Calculated properties

According to DFT-r2SCAN, CaZr20Nb6N27 [R-3m] has a calculated band gap of 0.0 eV.

At the DFT-r2SCAN level, hexagonal BLaPt2 [P6222] shows a calculated band gap of 0.0 eV.

At the DFT-r2SCAN level, Zn3SnMo4O16 [Cm] shows a calculated band gap of 1.8 eV.

At the DFT-r2SCAN level, monoclinic Ga4Hf3O12 [C2/m] shows a calculated band gap of 4.0 eV.

At the HSEsol level, triclinic Ag4Ge8Na20PoSe27 [P1] shows a calculated band gap of 1.9 eV.

According to r²SCAN+rVV10, orthorhombic B6ErHoOs [Pbam] (remark: 4f levels left out) has a calculated band gap of 0.0 eV.

According to DFT-r2SCAN, cubic Al9Ru16Ta7 [Fm-3m] has a calculated band gap of 0.0 eV.

According to DFT-HSE06, AcBiAl2O6 [Pmc21] has a calculated band gap of 5.1 eV.

At the DFT-HSE06 level, tetragonal CuGa5S8 [P-42m] shows a calculated band gap of 2.3 eV. Experimentally, CuGa5S8 (amorphous) has a band gap of 2.0 eV (film, spray pyrolysis).

At the DFT-HSE06 level, tetragonal B2BiSe4 [P4/nnc] shows a calculated band gap of 2.5 eV.

According to DFT-HSE06, monoclinic CdCl3FH4O [C2/m] has a calculated band gap of 4.0 eV.

At the G0W0 with spin-orbit coupling level, tetragonal CaCdF6Pb [P4/nmm] shows a calculated band gap of 5.7 eV.

At the DFT-HSE06 level, rhombohedral Cu3Nd3Sb4 [R-3m] (remark: 4f levels left out) shows a calculated band gap of 0.0 eV.

According to DFT-HSE06, orthorhombic NaO3W [Pnma] has a calculated band gap of 0.0 eV.

According to DFT-r2SCAN, ThTa2 [P63/mmc] has a calculated band gap of 0.0 eV.

According to DFT-HSE06, cubic Mg3NSb [Pm-3m] has a calculated band gap of 1.4 eV. In the lab, Mg3NSb (Pm-3m) shows a smallest direct gap of 1.3 eV (film, 295 K, optical absorption onset).

At the DFT-r2SCAN level, rhombohedral AsCuF6 [R-3] (spin-unpolarized) shows a calculated band gap of 0.0 eV.

According to DFT-r2SCAN, MnFeCo2Si6 [Immm] has a calculated band gap of 0.0 eV.

According to GW (G0W0 from r²SCAN), rhombohedral CSi [R3m] (start: r²SCAN) has a calculated band gap of 3.2 eV. Experiment gives CSi (α (hexagonal), P63mc) a band gap of 3.1 eV.

At the DFT-HSE06 level, Y2Mn3Te3O18 [R-3c] shows a calculated band gap of 4.2 eV.

At the DFT-r2SCAN level, orthorhombic O5Sc2Zr [Cmcm] shows a calculated band gap of 5.0 eV.

According to r²SCANh, BaRu2Zn9 [I41/amd] has a calculated band gap of 0.0 eV.

According to DFT-HSE06, tetragonal MgSe [P42/mnm] has a calculated band gap of 3.6 eV. Experimentally, MgSe (zinc blende, F-43m) has a band gap of 4.05 eV (300 K).

At the DFT-HSE06 level, monoclinic BrCuMn15Se15 [Cm] shows a calculated band gap of 2.4 eV.